According to DFT (r2SCAN), MgSnO2 in P-6m2 (on the lattice of MgZnO2) has a DOS near EF (about ±0.2 eV) of 0.171 states/eV per atom and a mean Fermi velocity ⟨vF⟩ of 3.844 10⁵ m/s.
At the DFT-PBEsol level, tetragonal LaRu2Cd2B in No. 123 (biaxial ε∥ = +1.5%, (001) plane) shows a calculated energy gap of 0.00 eV.
According to PBE+D3(BJ), WReSe4 in P-6m2 (at 0.5 GPa) has a DOS near EF (about ±0.2 eV) of 0.551 states/eV per atom, a spin polarisation of the electronic states near the Fermi level of 7.42 % and a largest single-site spin moment (m_max) of 0.245 μB.
At the SevenNet-l3i5 (machine-learned potential) level, cubic perovskite PbSnO3 (under an applied pressure of 3 GPa) shows a minimum optical phonon frequency ω_min at the Γ point (imaginary modes negative) of -106.4 cm^-1.
According to DFT (LDA), trigonal GaAl5N6 in No. 156 (remark: doubtful: it includes the strain energy of another functional's geometry) has a formation energy from the elements of -1.54 eV/atom.
According to DFT-PBE, tetragonal Sc3Co5B2 in No. 127 has a formation energy from the elements of -0.51 eV/atom.
According to SevenNet-0 (machine-learned potential), tetragonal CuZn4O5 in No. 119 has a minimum optical phonon frequency ω_min at the Γ point (imaginary modes negative) of 71.82 cm^-1.
According to GFN1-xTB (tight binding), rock-salt TiN in No. 225 ((001) plane strained biaxially by +2%, remaining dimensions unchanged) (remark: without LO-TO splitting) has a highest-frequency Γ mode without LO–TO splitting of 282 cm^-1.
At the revPBE level, a sheet of Al2Se2Te (remark: doubtful) shows a work function φ of 4.60 eV.
According to RPBE, hexagonal Ta3AlC2 in No. 194 has a volume per atom of 13.6 Å^3/atom. In experiments on it, the volume is 13.18 Å³/atom (293 K, diffraction).
At the HSE06@PBE level, orthorhombic K2PO3F in No. 62 ([100] axis strained uniaxially by +1.2%) shows a calculated minimum direct band gap of 6.431 eV.
According to PET-OMAD-S (machine-learned potential), cubic Na2Cd3Te4 in No. 215 (fixed Na2Mg3Te4 cell) has a minimum optical phonon frequency ω_min at the Γ point (imaginary modes negative) of 35.49 cm^-1.